Simulation summary

Within G0W0 with spin-orbit coupling, tetragonal ordered In$_{0.5}$Al$_{0.5}$P (P$\bar{4}$m2) is found to have a theoretical electronic band gap of 2.40 eV. In experiments on In0.5Al0.5P (alloy, F-43m), the smallest direct gap is 2.69 eV (film, 5 K).